layered LiCoO2 in R-3m, rhombohedral | DFT-PBEsol | C33 225.6 GPa | C44 63.05 GPa | Poisson's ratio (Voigt–Reuss–Hill average) 0.259 | polycrystalline longitudinal elastic wave velocity vl 7.415 km s⁻¹ | aggregate shear-wave velocity VS 4.230 km s⁻¹ | θD from elastic constants 703.0 K [expt.: Poisson's ratio = 0.24 (pulse-echo ultrasound), longitudinal speed of sound = 6.96 km/s (roughly, at 95% of full density, by pulse-echo ultrasound, on a textured polycrystal), transverse speed of sound = 4.09 km/s (roughly, at 95% of full density, by pulse-echo ultrasound, on a textured polycrystal)]
Rb2PdC2 in P-3m1 | DFT-PBEsol | C33 252.0 GPa | C44 4.99 GPa | Poisson's ratio (Voigt–Reuss–Hill average) 0.314